First-principles data

We ran r2SCAN+rVV10 on monoclinic Tl₂UCl₄F₂ [C2/m, #12] and found that its nearest neighbours (U–F) is 2.07 Å, its nearest neighbours (U–Cl) is 2.68 Å and its nearest neighbours (Tl–F) is 2.88 Å.

We ran r²SCAN on cubic RhPdAuBi [F4̄3m, #216] and found that its electrons per atom (filled shells, Bi 6s) is 1.8, its band centre from the Fermi level (filled shells, Bi 6s) is -11.30 eV, its electrons per atom (filled shells, Bi 6p) is 3.1 and its band centre from the Fermi level (filled shells, Bi 6p) is -4.30 eV.

When rhombohedral La₃BiTe₃ [R3̄, #148] is calculated with r2SCAN+rVV10, the formation energy is -1.61 eV/atom.

When monoclinic Na₂Sn₃Br₈ [C2/m, #12] is calculated with r2SCAN+rVV10, the energy above hull is 52 meV/atom, the cohesive energy is 2.96 eV/atom, the density is 4.09 g/cm³ and the formation energy with spin-orbit coupling is -1.069 eV/atom.

We ran r²SCAN on tetragonal V₅Mn₄Ru [P4/mmm, #123] and found that its states at the Fermi level is 0.63 per eV per atom.

When Y4MnS7 [Cm] is calculated with r²SCAN, the mean Bader basin volume (Y) is 14.4 Å³, the mean Bader basin volume (Mn) is 11.8 Å³ and the mean Bader basin volume (S) is 27.8 Å³.

When tetragonal V₄Mo₃Cr [P4/mmm, #123] is calculated with r²SCAN, the interband ε2 (3 eV) is 24 and the interband ε2 (5 eV) is 13.

When triclinic C₃₀H₃₆N₂O₂ [P1̄, #2] is calculated with r2SCAN+rVV10, the electrons per atom (filled shells, C 2p) is 2.9, the band centre from the valence band top (filled shells, C 2p) is -4.71 eV, the electrons per atom (filled shells, H 1s) is 0.7, the band centre from the valence band top (filled shells, H 1s) is -5.26 eV, the electrons per atom (filled shells, O 2p) is 4.7 and the band centre from the valence band top (filled shells, O 2p) is -3.40 eV.

When tetragonal AgGaSiSe₄ [I4̄, #82] is calculated with r2SCAN+rVV10, the hole mass (in the ab plane) is 1.6 m_e and the hole mass (along c) is 1.8 m_e.

When tetragonal Cs₂SrSnBr₆ [P4/mmm, #123] is calculated with r2SCAN+rVV10, the electron density of states mass is 1.4 m_e, the effective density of conduction states at 300 K is 4e+19 per cm³, the distance to the next conduction band is 0.00 eV, the hole mass is 0.17 m_e, the hole density of states mass is 0.24 m_e and the effective density of valence states at 300 K is 3e+18 per cm³.

When hexagonal Ba₂Co₁₂Si₇ [P6̄, #174] is calculated with r²SCAN, the magnetisation is 0.32 T and the spin polarisation at Fermi level is 10 %.

We ran r2SCAN+rVV10 on tetragonal InSn₂Bi [P4/mmm, #123] and found that its unscreened plasma energy of free electrons is 7.76 eV, its least unscreened plasma energy over polarisations is 7.45 eV, its plasmonic quality −ε1/ε2 at 633 nm is 1.2, its sunlight absorbed by an opaque piece is 17 %, its daylight through a 10 nm film is 11 % and its mean interband ε2 from 800 to 2500 nm is 59.

In the lab, RbScHBP2O9 (P-1) shows a volume of 12.35 Å³/atom (293 K, diffraction). We ran r²SCAN on triclinic RbScHBP₂O₉ [P1̄, #2] and found that its volume is 12.4 Å³/atom.

We ran r2SCAN+rVV10 on TaOI2 [C2/m] and found that its bulk modulus is 44 GPa.

When rhombohedral Cr₂VMoO₆ [R3, #146] is calculated with r2SCAN+U shifted to the HSE06 gap, the computed onset above band gap is 0.09 eV, the onset of direct absorption at 10 per μm is 3.47 eV, the direct absorption at 589 nm is 0.00 per μm and the efficiency of an ideal solar cell 0.5 μm thick by direct absorption is 12.5 %.

We ran r²SCAN on orthorhombic YCuAg₂ [Cmcm, #63] and found that its formation energy is -0.24 eV/atom.